Task: estimate the PBEsol result for Fr2KH3 (I4/mmm) (remark: without LO-TO splitting).
Answer: maximum zone-center phonon frequency (no LO-TO splitting) 671 cm-1

Task: estimate the PBEsol result for CdSe (Pmmn).
Answer: mean atomic volume 30.8 Å^3/atom
Experimentally, CdSe (P63mc) has a volume of 28.05 Å³/atom (diffraction).

Q: What does Stillinger-Weber (force field) give for Zn3CdSe4 (Amm2)?
A: The mean atomic volume is 26.4 Å^3/atom.

Q: What does MACE-MPA-0+D3(BJ) (machine-learned potential) give for AgInSTe (Cc)?
A: The formation energy from the elements is -0.33 eV atom⁻¹.

Task: estimate the rVV10 result for InN4ScY2 (Cmmm).
Answer: hole effective mass mh* harmonically averaged over directions 0.371 m_e

Q: What does RPA@r²SCAN give for AlGa2N2P (P3m1)?
A: The formation energy from the elements is -0.49 eV atom⁻¹.

Task: estimate the r²SCAN+SOC result for AlAsB3Sb3 (P3m1).
Answer: formation energy from the elements 0.31 eV atom⁻¹

Q: What does PBEsol give for GaHRb (R-3m) (remark: without LO-TO splitting)?
A: The maximum zone-center phonon frequency (no LO-TO splitting) is 1256 cm-1.

Q: What does r2SCAN give for ScY2Zn (P4mm)?
A: The phonon-limited basal-plane resistivity at 300 K is 83.27 μΩ·cm, the phonon-limited resistivity along the c axis at 300 K is 146.0 μΩ·cm, the λe-ph is 0.445 and the electronic MFP λe (T = 300 K) is 2.935 nm.

Task: estimate the MACE-MPA-0 (machine-learned potential) result for Se3Sn2TeZn2 (Cm).
Answer: bulk modulus K 15 GPa

Q: What does PET-OMat-S (machine-learned potential) give for Zr3NiAuCuAl3 (P-6)?
A: The mean atomic volume is 17.2 Å^3/atom.

Q: What does LDA give for C4SiTaTi2 (P3m1) (at 4.5 GPa)?
A: The mean atomic volume is 11.9 Å^3/atom.

Q: What does HSE06+D3(BJ) give for F4GaHg (P-1) (remark: without LO-TO splitting)?
A: The maximum zone-center phonon frequency (no LO-TO splitting) is 584 cm-1.

Task: estimate the r2SCAN result for CaOS3Sb2 (Cm).
Answer: mean atomic volume 25.2 Å^3/atom

Task: estimate the HSE06 result for ceria (CeO2) (Fm-3m) (+2% biaxial strain in the (001) plane, other dimensions held).
Answer: calculated Eg 3.29 eV
Measurements on unstrained CeO2 (Fm-3m) find a band gap of 3.2 eV (approximate value).

Task: estimate the r2SCAN result for B3CLa2 (Imm2).
Answer: ρ 6.920 g cm⁻³, average nearest-neighbor distance 2.139 Å, lattice parameter along the a axis 3.164 Å, cell length b 8.942 Å, length of lattice vector c 5.465 Å and average of the 12 shortest interatomic distances from the La site 2.886 Å

Q: What does PBEsol give for Sc4Cu4O4SSe3 (P4mm)?
A: The modulus of rigidity (Hill average) is 36.44 GPa, the Hill-averaged Young's modulus is 97.80 GPa, the C11 is 197.5 GPa, the C12 is 76.41 GPa and the C13 is 64.12 GPa.

Task: estimate the r2SCAN result for GaTi2 (I4/mmm).
Answer: lattice parameter along the a axis 3.186 Å, length of lattice vector c 9.561 Å, ρ 5.662 g cm⁻³ and average nearest-neighbor distance 2.746 Å

Q: What does LDA give for 2H-tungsten diselenide (+3% uniaxial strain along [11-20], other dimensions held)?
A: The calculated minimum direct band gap is 1.306 eV.
When unstrained WSe2 (P63/mmc) is measured, the smallest direct gap is 1.69 eV (0 K, reflectance of the A exciton).

Task: estimate the r2SCAN result for Sc3GaN4 (I4/mmm) (at 7.5 GPa).
Answer: volumetric change -3.266 %

Q: What does evGW0@r²SCAN give for B3Ca4LaO10 (Cm) (at 10 GPa)?
A: The calculated minimum direct band gap is 7.389 eV.

Task: estimate the LDA result for InKO2 (P63/mmc) (remark: doubtful).
Answer: hole effective mass mh* harmonically averaged over directions 1.671 m_e

Q: What does RPA@r²SCAN give for half-Heusler BiPdSc (F-43m)?
A: The formation energy from the elements is -0.91 eV atom⁻¹.

Q: What does r2SCAN give for Al3As3InP (Pmm2) (-1% uniaxial strain along [010])?
A: The static dielectric constant is 11.0.

Task: estimate the Stillinger-Weber (force field) result for Hg4SSe2Te (Amm2).
Answer: transverse wave speed cT in a polycrystalline solid 1.490 km s⁻¹ and ΘD (elastic) 162.9 K

Task: estimate the HSE06 result for CsAg2Bi (Pmmn).
Answer: calculated Eg 0.00 eV

Task: estimate the B1WC result for thallium(III) phosphate (I-4).
Answer: mean atomic volume 17.6 Å^3/atom
Measurements on TlPO4 (Cmcm) find a volume of 12.73 Å³/atom (diffraction).

Q: What does PBEsol give for scandium phosphate (P21/c)?
A: The transverse wave speed cT in a polycrystalline solid is 5.546 km s⁻¹ and the ΘD (elastic) is 874.3 K.

Task: estimate the PET-OMAD-S (machine-learned potential) result for SeTe4Zn5 (I-4).
Answer: lowest optical phonon frequency at Γ (imaginary shown as negative) 61.87 cm-1, average lattice thermal conductivity at 300 K 11.25 W/mK, κph(300 K) perpendicular to the c axis 11.44 W/mK, c-axis phonon thermal conductivity κph at T = 300 K 10.86 W/mK and mean κ_lat of the monoisotopic crystal at T = 300 K 11.52 W/mK

Task: estimate the r2SCAN result for RhIr3 (Cmmm).
Answer: mean atomic volume 14.1 Å^3/atom

Q: What does OFR2 give for As3Mg3W (Cmcm)?
A: The mean density of states in a window of roughly ±0.4 eV centred on EF is 0.382 states/eV per atom.

Task: estimate the r²SCAN+rVV10 result for tin monoxide (Pmn21).
Answer: lowest optical phonon frequency at Γ (imaginary shown as negative) 102.2 cm-1, average lattice thermal conductivity at 300 K 12.56 W/mK and mean κ_lat of the monoisotopic crystal at T = 300 K 12.89 W/mK